DFT results

Q: What does hybrid DFT (HSE06) give for a (11-20)-oriented surface of ordered Mg$_{0.4}$Cd$_{0.2}$Zn$_{0.4}$Se [R3m, no. 160] (8.2 Å thick)?
A: The calculated direct band gap is 2.928 eV.

Q: What does DFT (r2SCAN) give for the (001) surface of KAuCl4 (potassium gold(III) chloride) [P2_1/c] (d_slab = 18.1 Å)?
A: The calculated direct band gap is 1.717 eV.

Task: estimate the DFT (r2SCAN) result for a (010)-oriented surface of SnGe$_{2}$Se$_{2}$Te [Cmc2$_{1}$, no. 36] (9.1 Å thick).
Answer: calculated direct band gap 0.936 eV

Task: estimate the HISS+SOC result for a (001) film of RhNbO4 (about 13 Å thick (on the ordered crystal's own axes)).
Answer: calculated direct band gap 3.069 eV

Q: What does DFT (r2SCAN) give for a (001)-oriented surface of orthorhombic potassium cyanide [Pmmn, no. 59] (10.5 Å thick)?
A: The calculated direct band gap is 5.406 eV.

Task: estimate the DFT (LDA) result for a (11-20)-oriented surface of ZnAlAsS [R3m, no. 160] (9.8 Å thick).
Answer: calculated direct band gap 1.735 eV

Task: estimate the TASK result for SrPdF$_{6}$ [R-3m, no. 166].
Answer: calculated direct band gap 2.695 eV

Task: estimate the DFT (LDA) result for a (100)-oriented surface of CaAlSi [I4$_{1}$md, no. 109] (4.2 Å thick) (remark: doubtful: the gap is so narrow that the bands may be crossed or inverted).
Answer: calculated direct band gap 0.164 eV

Task: estimate the DFT (r2SCAN) result for Pb4SnSe2Te3 [Cm].
Answer: calculated direct band gap 0.787 eV

In experiments on TaO2 (P42/mnm), the band gap is 0.3 eV (film, spectroscopic ellipsometry).
Task: estimate the DFT (r2SCAN) result for a (001)-oriented surface of tantalum dioxide (TaO$_{2}$) [P2$_{1}$/c, no. 14] (10.1 Å thick).
Answer: calculated direct band gap 0.853 eV

Task: estimate the hybrid DFT (HSE06) result for a (11-20)-oriented surface of LiAgC$_{2}$ [P-6m2, no. 187] (3.8 Å thick).
Answer: calculated direct band gap 4.308 eV

Task: estimate the HISS result for a (11-20)-oriented surface of Sr$_{2}$AsI [R-3m, no. 166] (18.2 Å thick).
Answer: calculated direct band gap 1.896 eV

Q: What does HSE06+D3 give for a 2D form of YHSe$_{2}$ [P2$_{1}$/m, no. 11] (number of layers: 1)?
A: The calculated direct band gap is 3.151 eV.

Task: estimate the HISS result for a (11-20)-oriented surface of YSiO [R-3m, no. 166] (7.5 Å thick).
Answer: calculated direct band gap 0.330 eV

Q: What does rVV10 give for Bi$_{3}$InSb$_{2}$Te$_{9}$ [Cm, no. 8] (remark: doubtful: the gap is so narrow that the bands may be crossed or inverted)?
A: The calculated direct band gap is 0.410 eV.

Task: estimate the HISS result for a (110)-oriented surface of Ba$_{2}$CdAsBi [Cmc2$_{1}$, no. 36] (18.3 Å thick).
Answer: calculated direct band gap 0.922 eV

Task: estimate the hybrid DFT (HSE06) result for the (11-20) surface of InAl2PSb2 [P3m1] (8.5 Å film).
Answer: calculated direct band gap 1.713 eV

Experimentally, bulk BaZrO3 (cubic perovskite, Pm-3m) has a smallest direct gap of 4.89 eV (UV-visible transmittance).
Task: estimate the hybrid DFT (HSE06) result for a (11-20)-oriented surface of barium zirconate (BaZrO$_{3}$) [R-3c, no. 167] (8.9 Å thick).
Answer: calculated direct band gap 5.128 eV

Task: estimate the hybrid DFT (HSE06) result for a (11-20)-oriented surface of PbSn$_{2}$Se$_{2}$Te [P3m1, no. 156] (6.5 Å thick).
Answer: calculated direct band gap 1.206 eV

Q: What does HISS give for Pb$_{3}$Sn$_{2}$SeTe$_{4}$ [I4/mmm, no. 139]?
A: The calculated direct band gap is 0.418 eV and the hole eff. mass (directional harmonic avg.) is 0.089 m₀.

Task: estimate the HSE12 result for Sr2Ca2Bi2S [I4/mmm].
Answer: calculated direct band gap 1.395 eV and hole eff. mass (directional harmonic avg.) 0.249 m₀

Task: estimate the hybrid DFT (HSE06) result for a (11-20)-oriented surface of ordered Sn$_{0.2}$Ge$_{0.8}$S$_{0.6}$Te$_{0.4}$ [R3m, no. 160] (4.0 Å thick).
Answer: calculated direct band gap 1.645 eV

Task: estimate the HISS result for the (001) surface of SrO2 [Immm] (9.7 Å film).
Answer: calculated direct band gap 4.416 eV

Q: What does HISS give for a sheet of PbSnS2 [P21/c] (2 layers)?
A: The calculated direct band gap is 2.166 eV.